Simulation summary

RbLiBr2 in Immm by HISS => theoretical energy gap 5.9 eV
TaNi3 in P63/mmc, (10-10) surface plane, 8.8-Å-thick slab by LDA (VWN) => theoretical energy gap 0.0 eV
Ga2AlBAs4 in Cm, (010) surface plane, 5.7-Å-thick slab by LDA (remark: doubtful: the gap is so narrow that the bands may be crossed or inverted) => theoretical energy gap 0.1 eV
CaScCu2Ge2 in P-3m1, (11-20) surface plane, 8.4-Å-thick slab by r²SCAN => theoretical energy gap 0.0 eV
Li4GeO4 in Cmcm by GW (G0W0@HSE06) => theoretical energy gap 7.7 eV
CdTe in Pnma, (110) surface, 7.9 Å film by r²SCAN => theoretical energy gap 1.7 eV [expt.: bulk CdTe (cubic, F-43m): band gap 1.45 eV]
VCoGe in Pnma, (010) surface plane, 5.5-Å-thick slab by GGA-PBEsol => theoretical energy gap 0.0 eV
NbPdSi in Pnma, (110) surface plane, 9.7-Å-thick slab by GGA-PBEsol => theoretical energy gap 0.0 eV
SrSO3 in P21/m, (010) surface plane, 5.3-Å-thick slab by HSE06@PBE => theoretical energy gap 5.4 eV
Cs2GeCl4Br2 in I4/mmm, (101) surface, 11.9 Å film by AM05 => theoretical energy gap 1.6 eV
Ca4ZnAl in P4/mmm, (110) surface plane, 10.4-Å-thick slab by r²SCAN => theoretical energy gap 0.0 eV
KCuSe in P63/mmc, (11-20) surface plane, 8.2-Å-thick slab by HSE12s => theoretical energy gap 2.5 eV
Pt4Cu5 in I4/mmm, (100) surface plane, 7.9-Å-thick slab by HSE => theoretical energy gap 0.0 eV
CsNaPH in P3m1, (11-20) surface plane, 5.1-Å-thick slab by optB86b-vdW => theoretical energy gap 0.3 eV
KZnP, thin (11-20)-oriented layer, approximately 10 Å thick, indexed in the unit cell of the ordered structure by HSE => theoretical energy gap 1.8 eV
FeCoNi in Pnma, (001) surface plane, 3.7-Å-thick slab by PBEsol+DMFT => theoretical energy gap 0.0 eV
MgCdZnTe3 in Cm, (010) surface plane, 8.9-Å-thick slab by r²SCAN => theoretical energy gap 2.4 eV
ScBiTe3 in R3m by rev-vdW-DF2 => theoretical energy gap 0.8 eV
SbSe2 in P-3m1, freestanding sheet, number of layers: 5 by HISS => theoretical energy gap 0.0 eV
TaMoSe4 in Pmma, sheet, 3 layers by HISS => theoretical energy gap 0.0 eV
A15 V3Sn by HISS => theoretical energy gap 0.0 eV [expt.: band gap 0 eV (a metal, no gap)]
Mg5BeNiO8 in Immm by HSE => theoretical energy gap 3.3 eV
Zr4NbC4 in I4/m, (001) surface, 7.0 Å film by HSE => theoretical energy gap 0.0 eV
Hf3ZrBi2As2 in P3m1, (11-20) surface plane, 3.9-Å-thick slab by HSE => theoretical energy gap 0.0 eV
HfSbSe4 in C2/m, freestanding sheet, layer number N = 1 by HSE06+D3(BJ) => theoretical energy gap 0.0 eV
MnFe3PtPd, thin (110)-oriented layer, approximately 8 Å thick, indexed in the unit cell of the ordered structure by HSE => theoretical energy gap 0.0 eV
Ba2Sr6Ca in C2/m by GGA-PBEsol => theoretical energy gap 0.0 eV
W7Ag in Cmmm, (010) surface plane, 8.9-Å-thick slab by HISS => theoretical energy gap 0.0 eV
LiBC in P-6m2 by GGA-PBEsol => theoretical energy gap 0.0 eV
BaPb3, thin (0001)-oriented layer, ca. 14 Å thick, outermost lead exchanged for indium by HISS => theoretical energy gap 0.0 eV
MgLa2 in P4/mmm, (110) surface plane, 7.9-Å-thick slab by HSE => theoretical energy gap 0.0 eV
SrTa2O6 in P-31m, (11-20) surface, 10.6 Å film by HSE => theoretical energy gap 5.9 eV [expt.: bulk SrTa2O6 (phase not stated): band gap 4.4 eV (powder)]